Calculated properties

| Compound | Space group | System | Functional | Average volume per atom [Å³ per atom] | measured |
|---|---|---|---|---|---|
| Ta₆Mo | C2/m, no. 12 | uniaxially strained by +3% along [010] | SevenNet-0 (machine-learned potential) | 17.9 | - |
| chromite (FeCr₂O₄) | - | - | PBEsol | 10.1 | volume 10.50 Å³/atom (diffraction) |